First-principles data

Task: estimate the PET-OMat-S (machine-learned potential) result for C15 LaRh$_{2}$ in Fd$\bar{3}$m, No. 227.
Answer: average volume per atom 19.0 Å³/atom
Experiment gives it a volume of 18.63 Å³/atom (diffraction).

Q: What does GGA-PBEsol give for pyrite-type SiP$_{2}$ in Pa$\bar{3}$, No. 205?
A: The average volume per atom is 15.4 Å³/atom.
In experiments on it, the volume is 15.28 Å³/atom (diffraction).

Task: estimate the GFN1-xTB (tight binding) result for ordered Sn$_{0.125}$Ge$_{0.875}$ in Pmm2, No. 25.
Answer: average volume per atom 25.2 Å³/atom

Q: What does PET-MAD-S 1.6 (machine-learned potential) give for S in Pm$\bar{3}$m, No. 221?
A: The average volume per atom is 17.1 Å³/atom.
In experiments on S (Fddd), the volume is 25.76 Å³/atom (298 K, diffraction).